DFT results

DFT (LDA) run on cubic Co (space group No. 225) finished: mass per unit volume = 9.690 g/cm^3, average nearest-neighbor distance = 2.426 Å, lattice parameter a = 3.431 Å, ⟨dNN⟩ (Co site, 12-fold coordination) = 2.426 Å [experiment: density = 8.8 g/cm³ (fcc, 298 K), a = 3.552 Å (β, fcc, 298 K)]
rVV10 run on graphite (C) (space group No. 194), +3% biaxial strain in the (0001) plane finished: E(ε) − E(0) = 56.44 meV per atom, ⟨σ∥⟩ (tension positive) = 31.45 GPa
PET-OMAD-S (machine-learned potential) run on bcc Au finished: c11 = 155.9 GPa, c12 = 169.2 GPa, c44 = 57.32 GPa
DFT-PBEsol run on cubic TiHfPb2O6 (space group No. 225), +2.4% uniaxial strain along [110] finished: V/N = 13.1 Å3/atom
HSE03 run on orthorhombic HfSi2O6 (space group No. 21) finished: theoretical Eg^dir = 6.636 eV
DFT-PBE run on rhombohedral Sn7MgO8 (space group No. 160) (remark: doubtful) finished: c lattice constant = 100.7 Å
PET-OMat-S (machine-learned potential) run on TaW (space group Pm-3m) finished: total-energy difference E − E_Cmmm = -29.81 meV per atom
DFT-r2SCAN run on monoclinic La4N3F3 (space group No. 10) finished: minimum optical phonon frequency ω_min at the Γ point (imaginary modes negative) = -75.78 cm-1
BKS (force field) run on orthorhombic SiO2 (space group No. 20) finished: V/N = 14.8 Å3/atom [experiment: volume = 15.08 Å³/atom (diffraction)]
PET-OMat-S (machine-learned potential) run on orthorhombic Fe2MoB4 (space group No. 71), +2.25% biaxial strain in the (100) plane finished: V/N = 8.5 Å3/atom [experiment: unstrained Fe2MoB4 (Immm): volume = 8.47 Å³/atom (diffraction)]
DFT-PBE run on trigonal GaAgCs2Cl6 (space group No. 164) (remark: without LO-TO splitting) finished: maximum zone-center phonon frequency (no LO-TO splitting) = 252 cm-1
PBE+D3(BJ) run on monoclinic HfSSe (space group No. 6), -1.5% biaxial strain in the (001) plane, other dimensions held finished: E(ε) − E(0) = 5.451 meV per atom, ⟨σ∥⟩ (tension positive) = -2.515 GPa
AM05 run on orthorhombic NbTaLi2O6 (space group No. 38) finished: V/N = 14.2 Å3/atom
GFN1-xTB (tight binding) run on trigonal Mo4S7Se (space group No. 156) (remark: doubtful: it relaxed to a cell whose proportions differ from the given one's by over 8%) finished: directionally averaged hole effective mass (harmonic mean) = 1.097 m_e
DFT (LDA) run on trigonal TiCs2F6 (space group No. 164) (remark: doubtful) finished: me* = 8.49 m_e
AM05 run on rhombohedral AgNaFBr (space group No. 160) finished: theoretical Eg^dir = 1.296 eV
MACE-MPA-0 (machine-learned potential) run on rhombohedral Nb3TaC2N2 (space group No. 166), -0.8% biaxial strain in the (0001) plane finished: V/N = 11.1 Å3/atom
optB88-vdW run on orthorhombic BiIn7Au4 (space group No. 38), +2.4% biaxial strain in the (100) plane finished: DOS near EF (about ±0.4 eV) = 0.376 states/eV per atom
DFT-PBE run on cubic SnCsI3 (space group No. 221) (remark: doubtful: it includes the strain energy of another functional's geometry) finished: heat of formation = -1.05 eV per atom
DFT-PBE run on GaInAsSb (space group P3m1), -0.75% biaxial strain in the (0001) plane finished: V/N = 29.5 Å3/atom
DFT-PBEsol run on orthorhombic LaSi (space group No. 63) (remark: without LO-TO splitting) finished: maximum zone-center phonon frequency (no LO-TO splitting) = 332 cm-1
PET-OMat-S (machine-learned potential) run on AsP, sheet, +1.5% biaxial strain in its plane finished: E(ε) − E(0) = 3.641 meV per atom, average in-plane stress σ2D (+ tensile, − compressive) = 0.909 N/m
HSE06@PBE run on rhombohedral AlB5N6 (space group No. 146), at 4 GPa finished: theoretical Eg^dir = 7.038 eV
DFT-HSE06 run on monoclinic GeSi2N4 (space group No. 11) finished: theoretical band gap Eg = 4.92 eV